PBEsol run on rhombohedral GeSe (R3m, No. 160) finished: bulk modulus = 52 GPa [observed: GeSe (Pnma): bulk modulus = 37.9 GPa]